DFT (LDA) gives Sr2RuAlO6 (Fm-3m) (biaxially strained by +1% in the (001) plane) (remark: not the ground state) a mean density of states in a window of roughly ±0.2 eV centred on E_F of 0.534 states/eV per atom, a DOS spin polarization near E_F of -3.23 % and a highest spin magnetic moment among all atomic sites of 0.903 μ_B.
DFT-PBEsol predicts that NbNi5Pd3 (Imm2) has a mean density of states in a window of roughly ±0.2 eV centred on E_F of 1.171 states/eV per atom, a DOS spin polarization near E_F of -19.74 % and a highest spin magnetic moment among all atomic sites of 0.203 μ_B.
DFT-HSE06 gives AgCuCoSn (Pmmm) (+1.5% shear strain between [010] and [100]) a mean density of states in a window of roughly ±0.2 eV centred on E_F of 0.350 states/eV per atom, a ⟨v_F⟩ of 5.994 10⁵ m/s, an E_strain of 0.993 meV/atom and a τ of 1.431 GPa.
vdW-DF-cx predicts that Ag3BiSe4 (I-42m) (-2.4% biaxial strain in the (001) plane) has a mean density of states in a window of roughly ±0.2 eV centred on E_F of 0.660 states/eV per atom, an E_strain of 2.327 meV/atom and a mean in-plane normal stress in the tension-positive convention of -0.374 GPa.
DFT-r2SCAN predicts that La2Cd2Ge (Cmcm) (+0.75% [100] uniaxial strain) has a mean density of states in a window of roughly ±0.2 eV centred on E_F of 0.803 states/eV per atom.
optB88-vdW predicts that MgScPt4Ga2 (Amm2) (lattice parameters set to MgScPt4Si2 values) has a mean density of states in a window of roughly ±0.2 eV centred on E_F of 0.322 states/eV per atom.
SCAN gives MgYPd (P63/mmc) a mean density of states in a window of roughly ±0.2 eV centred on E_F of 0.669 states/eV per atom.
r2SCAN+SOC gives Ti3Ru3GeSi2 (P-62m) a mean density of states in a window of roughly ±0.2 eV centred on E_F of 0.535 states/eV per atom.
DFT (LDA) predicts that SnPtS2Te2 (P2/m) (biaxially strained by -2.4% in the (001) plane) has a mean density of states in a window of roughly ±0.2 eV centred on E_F of 0.348 states/eV per atom, an E_strain of 7.576 meV/atom and a mean in-plane normal stress in the tension-positive convention of -2.018 GPa.
MS1 predicts that InB3As4 (Cm) has a mean density of states in a window of roughly ±0.2 eV centred on E_F of 0.194 states/eV per atom.
DFT-PBEsol gives MnFe2Al3 (Cmmm) (lattice parameters set to MnFe2Ga3 values) a mean density of states in a window of roughly ±0.2 eV centred on E_F of 0.695 states/eV per atom, a DOS spin polarization near E_F of -53.34 % and a highest spin magnetic moment among all atomic sites of 2.292 μ_B.
SCAN gives Fe6GaGe (P-6m2) (-3% biaxial strain in the (0001) plane) a mean density of states in a window of roughly ±0.2 eV centred on E_F of 0.550 states/eV per atom, a DOS spin polarization near E_F of -33.56 % and a highest spin magnetic moment among all atomic sites of 2.469 μ_B.
DFT-r2SCAN predicts that SbP (C2/m) has a mean density of states in a window of roughly ±0.2 eV centred on E_F of 0.209 states/eV per atom and a ⟨v_F⟩ of 10.53 10⁵ m/s.
DFT (LDA) gives CrCoGe (P63/mmc) a mean density of states in a window of roughly ±0.2 eV centred on E_F of 1.267 states/eV per atom, a DOS spin polarization near E_F of 36.57 %, a highest spin magnetic moment among all atomic sites of 1.296 μ_B, a magnetocrystalline anisotropy per atom (positive favours an easy axis over an easy plane) of 0.016 meV/atom, a K_u of 0.220 MJ/m³ and an orbital magnetic moment of the most magnetic element of -0.013 μ_B.
DFT-r2SCAN predicts that NiAgCu2 (P2/m) has a mean density of states in a window of roughly ±0.2 eV centred on E_F of 0.479 states/eV per atom and a ⟨v_F⟩ of 5.364 10⁵ m/s.
DFT-r2SCAN predicts that Cr3Ge (Pm-3n) (+1% uniaxial strain along [111], other dimensions held) has a mean density of states in a window of roughly ±0.2 eV centred on E_F of 0.727 states/eV per atom, an E_strain of 1.510 meV/atom and a uniaxial normal stress (compression negative) of 4.272 GPa.
HSE12s gives TiPd2 (I4/mmm) (+3% uniaxial strain along [100]) a mean density of states in a window of roughly ±0.2 eV centred on E_F of 0.404 states/eV per atom and a ⟨v_F⟩ of 4.674 10⁵ m/s.
vdW-DF-cx predicts that La4Pb2O (I4/mmm) has a mean density of states in a window of roughly ±0.2 eV centred on E_F of 1.218 states/eV per atom.
DFT-PBEsol gives TiNb5NiPt (Pmm2) (biaxially strained by -0.75% in the (100) plane) a mean density of states in a window of roughly ±0.2 eV centred on E_F of 0.807 states/eV per atom, an E_strain of 2.410 meV/atom and a mean in-plane normal stress in the tension-positive convention of -3.254 GPa.
DFT-HSE06 predicts that Ru2CoPt4Cu (P4/mmm) (biaxially strained by -1% in the (001) plane) has a mean density of states in a window of roughly ±0.2 eV centred on E_F of 0.498 states/eV per atom, a DOS spin polarization near E_F of 11.31 % and a highest spin magnetic moment among all atomic sites of 2.398 μ_B.
DFT (LDA) predicts that Mo4RhPt (F-43m) (on the lattice of Cr4RhPt) has a mean density of states in a window of roughly ±0.2 eV centred on E_F of 0.649 states/eV per atom.
DFT-PBEsol predicts that BaAu5Zn (I-4m2) has a mean density of states in a window of roughly ±0.2 eV centred on E_F of 0.404 states/eV per atom.
DFT-r2SCAN gives SrMg2Au2Sn2 (R-3m) a mean density of states in a window of roughly ±0.2 eV centred on E_F of 0.223 states/eV per atom.
DFT (LDA) predicts that cesium cobalt trichloride (P63/mmc) (biaxially strained by +1.5% in the (0001) plane) has a mean density of states in a window of roughly ±0.2 eV centred on E_F of 0.937 states/eV per atom, a DOS spin polarization near E_F of -99.88 % and a highest spin magnetic moment among all atomic sites of 2.392 μ_B. As measured, unstrained CsCoCl3 (P63/mmc) has an ordered moment of 3.11 μB (single crystal, for Co, neutron diffraction).